Calculated properties

When Re4CoNiSn6 in Immm is calculated with SevenNet-0 (machine-learned potential), the volume is 20.0 Å³ per atom.
We ran PBEsol on Ta2NbCN2 in #6 and found that its volume is 11.5 Å³ per atom.
We ran HSE06 on wurtzite zinc monoxide and found that its volume is 11.9 Å³ per atom. Experimentally, it has a volume of 11.90 Å³/atom (293 K, diffraction).
We ran MS1 on B19 WIr (biaxial ε_∥ = -0.75%, (100) plane) and found that its volume is 14.5 Å³ per atom. Measurements on unstrained WIr (Pmma) find a volume of 14.78 Å³/atom (diffraction).
When the Li-Mg-La-Pd compound LiMgLaPd2 in #119 (under uniaxial strain of +0.8% in the [100] direction) is calculated with HSE06, the volume is 20.7 Å³ per atom.
We ran r2SCAN+SOC on the Ti-W compound Ti5W in #123 and found that its volume is 16.9 Å³ per atom.
We ran r2SCAN+D3(BJ)-ATM on copper indium aluminum selenide (Cu2InAlSe4) in #82 and found that its volume is 22.8 Å³ per atom.
We ran r2SCAN on cobalt aluminum germanide (Co3Al2Ge2) in #71 (biaxial ε_∥ = -1%, (100) plane) and found that its volume is 12.5 Å³ per atom.
When Cs3Au3P2 in R-3m (+2.25% uniaxial strain along [11-20]) is calculated with r2SCAN, the volume is 32.9 Å³ per atom.
We ran PET-MAD-S 1.6 (machine-learned potential) on the K-Rb-Mg-Bi compound KRbMg2Bi2 in #99 and found that its volume is 34.7 Å³ per atom.
When barium strontium magnesium arsenide (BaSrMgAs2) in #36 (under 0.5 GPa pressure) is calculated with MACE-MPA-0 (machine-learned potential), the volume is 30.3 Å³ per atom.
When yttrium aluminum fluoride (YAlF6) in #225 is calculated with LDA, the volume is 15.1 Å³ per atom.
When beryllium mercury zinc sulfide (BeHgZnS3) in #44 (biaxial ε_∥ = -1.5%, (100) plane) is calculated with PBEsol, the volume is 18.8 Å³ per atom.
When cobalt aluminum germanide (Co2Al2Ge) in #164 is calculated with SCAN, the volume is 13.0 Å³ per atom.
We ran LDA on BeAl2Te3Se in #1 (under uniaxial strain of +1.5% in the [100] direction) and found that its volume is 26.2 Å³ per atom.
When magnesium cadmium rhodium nitride (MgCdRh2N2) in #123 is calculated with HSE12s, the volume is 13.5 Å³ per atom.
We ran PBEsol on NbRu2Ni in P4/mmm and found that its volume is 13.5 Å³ per atom.
We ran LDA on ordered Si0.25Ge0.75S in #8 and found that its volume is 21.8 Å³ per atom.
When lanthanum aluminum tantalum oxide (LaAlTa2O8) in #65 is calculated with HSE06, the volume is 12.4 Å³ per atom.
When lanthanum indium carbide (LaInC) in #129 is calculated with r2SCAN, the volume is 24.6 Å³ per atom.
We ran r2SCAN on KHS (potassium sulfhydrate) in #11 and found that its volume is 23.1 Å³ per atom.
We ran HSEsol on Mn2Co3Al in Cmmm (+2.25% biaxial strain in the (100) plane) and found that its volume is 12.6 Å³ per atom.
When YInO3 in Pnma (+1.5% biaxial strain in the (001) plane) is calculated with PBEsol, the volume is 13.0 Å³ per atom. In experiments on unstrained YInO3 (P63cm), the volume is 13.86 Å³/atom (diffraction).
When In6P5As in #115 is calculated with SCAN+rVV10, the volume is 25.8 Å³ per atom.